{"compound": "F2Pd", "space_group": "I4_1/amd, tetragonal", "method": "hybrid DFT (HSE06)", "atomic volume [Å³/atom]": 15.5, "experimental value": "F2Pd (P42/mnm): volume 13.87 Å³/atom (diffraction)"}